DFT results

At the DFT (r2SCAN) level, tetragonal intermetallic BaCa4Cd in P4/mmm (+3% biaxial strain in the (001) plane, other dimensions held) shows an average DOS within approximately ±0.2 eV of the Fermi level of 1.032 states/eV per atom, a strain energy E_s of 9.174 meV/atom and an average in-plane stress (σ_xx + σ_yy)/2 (tensile > 0) of 1.114 GPa.
At the hybrid DFT (HSE06) level, rhombohedral C1 Ge1 Y2 in R-3m shows an average DOS within approximately ±0.2 eV of the Fermi level of 0.167 states/eV per atom and an average Fermi velocity of 9.729 10⁵ m/s.
At the rMS-RPBEl level, trigonal intermetallic LiAgCu in P3m1 shows an average DOS within approximately ±0.2 eV of the Fermi level of 0.286 states/eV per atom and an average Fermi velocity of 10.42 10⁵ m/s.
At the r2SCAN+rVV10 level, tetragonal tantalum nickel boride TaNi2B2 in I4/mmm shows an average DOS within approximately ±0.2 eV of the Fermi level of 0.549 states/eV per atom.
According to AM05, cubic intermetallic Mn3Pt in Pm-3m (+3% biaxial strain in the (110) plane) has an average DOS within approximately ±0.2 eV of the Fermi level of 1.339 states/eV per atom, an average Fermi velocity of 3.226 10⁵ m/s, a spin polarization near E_F of 15.54 %, a largest single-site spin moment (m_max) of 0.651 μB, a strain energy E_s of 40.33 meV/atom and an average in-plane stress (σ_xx + σ_yy)/2 (tensile > 0) of 17.58 GPa. In experiments on Mn3Pt (Pm-3m), the ordered moment is 3 μB (for Mn, give or take 0.3, at 77 K, by neutron diffraction, on a powder).
According to hybrid DFT (HSE06), orthorhombic intermetallic Zr3Nb3Ir2 in Pmm2 (on the lattice of Ti3Nb3Ir2) has an average DOS within approximately ±0.2 eV of the Fermi level of 0.568 states/eV per atom.
At the DFT (LDA) level, tetragonal intermetallic HfTiIr4Zn2 in P4/mmm shows an average DOS within approximately ±0.2 eV of the Fermi level of 0.126 states/eV per atom.
At the DFT-PBEsol level, trigonal tantalum titanium molybdenum phosphide Ta2TiMoP4 in P3m1 shows an average DOS within approximately ±0.2 eV of the Fermi level of 0.340 states/eV per atom, a shear modulus (VRH average) of 124.4 GPa, a modulus of elasticity (Hill average) of 308.8 GPa, a stiffness matrix element C11 of 290.7 GPa, a stiffness matrix element C12 of 108.2 GPa and a stiffness matrix element C13 of 157.7 GPa.
At the SG4 level, tetragonal intermetallic Ta4MnCo in I422 shows an average DOS within approximately ±0.2 eV of the Fermi level of 1.090 states/eV per atom.
According to hybrid DFT (HSE06), monoclinic intermetallic Pt2AgAu in P2/m has an average DOS within approximately ±0.2 eV of the Fermi level of 0.340 states/eV per atom and an average Fermi velocity of 8.638 10⁵ m/s.
According to vdW-DF-cx, hexagonal tungsten sesquioxide in P63/mmc has an average DOS within approximately ±0.2 eV of the Fermi level of 0.556 states/eV per atom.
At the SCAN level, hexagonal yttrium silver arsenide YAgAs in P-6m2 (on the lattice of YPdAs) shows an average DOS within approximately ±0.2 eV of the Fermi level of 0.487 states/eV per atom and an average Fermi velocity of 4.933 10⁵ m/s.
At the WC level, MnP-type NiSi in Pnma (+2% biaxial strain in the (100) plane) shows an average DOS within approximately ±0.2 eV of the Fermi level of 0.279 states/eV per atom.
According to BEEF-vdW, rhombohedral intermetallic Zr2Au3In2 in R-3m has an average DOS within approximately ±0.2 eV of the Fermi level of 0.730 states/eV per atom.
According to MS-B86bl, rutile iridium(IV) oxide has an average DOS within approximately ±0.2 eV of the Fermi level of 0.487 states/eV per atom.
At the optB88-vdW level, rhombohedral intermetallic Ir4Cu3 in R3 (at 20 GPa) shows an average DOS within approximately ±0.2 eV of the Fermi level of 0.907 states/eV per atom.
At the DFT-PBEsol level, rhombohedral lanthanum nickel silicide LaNiSi2 in R-3m (on the lattice of SrNiSi2) shows an average DOS within approximately ±0.2 eV of the Fermi level of 0.412 states/eV per atom, an average Fermi velocity of 5.442 10⁵ m/s, a direction-averaged Drude plasma frequency of 4.378 eV, an intraband plasma frequency ω_p (E ∥ ab) of 4.661 eV, a Drude plasma frequency for light polarized along c of 3.747 eV and an orientationally averaged ρλ figure of merit of 14.89 10⁻¹⁶ Ω m².
According to SG4, LuAlSi2 in P-3m1 (remark: doubtful) has an average DOS within approximately ±0.2 eV of the Fermi level of 0.275 states/eV per atom.
At the hybrid DFT (HSE06) level, tetragonal intermetallic Mo2RuNi in I4/mmm shows an average DOS within approximately ±0.2 eV of the Fermi level of 0.401 states/eV per atom, an average Fermi velocity of 8.361 10⁵ m/s and an E − E(P4/mmm) of 11.60 meV/atom.
According to DFT (r2SCAN), tetragonal intermetallic ZrRhAl2 in P4/mmm has an average DOS within approximately ±0.2 eV of the Fermi level of 0.585 states/eV per atom, an average Fermi velocity of 4.548 10⁵ m/s, a direction-averaged Drude plasma frequency of 4.985 eV, an intraband plasma frequency ω_p (E ∥ ab) of 5.510 eV, a Drude plasma frequency for light polarized along c of 3.720 eV and an orientationally averaged ρλ figure of merit of 11.87 10⁻¹⁶ Ω m².
According to TPSS, tetragonal intermetallic Ir2PtNi in I-4m2 has an average DOS within approximately ±0.2 eV of the Fermi level of 1.175 states/eV per atom and an average Fermi velocity of 3.373 10⁵ m/s.
According to DFT (r2SCAN), tetragonal yttrium zirconium telluride YZrTe in P4/nmm (on the lattice of ScZrTe) has an average DOS within approximately ±0.2 eV of the Fermi level of 0.499 states/eV per atom, a direction-averaged Drude plasma frequency of 3.867 eV, an intraband plasma frequency ω_p (E ∥ ab) of 4.349 eV, a Drude plasma frequency for light polarized along c of 2.654 eV, an orientationally averaged ρλ figure of merit of 17.18 10⁻¹⁶ Ω m² and a resistivity–mean free path product in the basal plane of 14.55 10⁻¹⁶ Ω m².
According to DFT (r2SCAN), hexagonal titanium indium germanide Ti6InGe in P-6m2 has an average DOS within approximately ±0.2 eV of the Fermi level of 0.738 states/eV per atom.
At the DFT (LDA) level, rhombohedral platinum telluride PtTe in R-3m (+2.4% uniaxial strain along [1-100], other dimensions held) shows an average DOS within approximately ±0.2 eV of the Fermi level of 0.474 states/eV per atom and an average Fermi velocity of 7.734 10⁵ m/s.